Computed values

| Crystal | Space group | System | Theory | Calculated smallest direct gap [eV] | measured |
|---|---|---|---|---|---|
| willemite-II Si3N4 | - | - | PBEsol | 4.130 | Si3N4 (cubic spinel, Fd-3m): band gap 4.8 eV (powder, soft X-ray absorption and emission spectroscopy) |
| HfZrO4 | P-4m2, no. 115 | cell parameters taken from HfTiO4 | WC | 4.426 | - |
| BaCd2P2 | P-3m1, no. 164 | - | HSE06 | 1.214 | band gap 1.51 eV (extrapolated with Varshni's formula, for 0 K, by photoluminescence) |
| InAlN2 | P3m1 | - | HSE06@PBE | 1.783 | Al0.5In0.5N (alloy, wurtzite, P63mc): optical gap 2.56 eV (film, sputtered on sapphire, degenerate n-type 10^20-10^21 cm-3, Burstein-Moss shifted) |
| Zn2SSe | P3m1 | +4.5% biaxial strain in the (0001) plane | PBEsol | 1.228 | - |
| GeBiSbTe4 | - | nanosheet | HSE06@PBE | 0.993 | - |
| In6TeS5 | - | nanosheet, uniaxial ε = +0.75% along the shortest lattice translation | HSE06@PBE | 2.745 | - |
| Cd3SeTe2 | P3m1 | - | AM05 | 0.322 | - |
| AgBS2 | R3m | - | PBEsol | 0.783 | - |
| Sc2GaAlO6 | R3, no. 146 | - | LAK | 5.140 | - |
| zinc-blende SiGe | - | - | GW (G0W0 from PBE) | 2.566 | - |
| Pb3WO5BrCl | Cmcm | -3% biaxial strain in the (010) plane | PBE | 2.687 | - |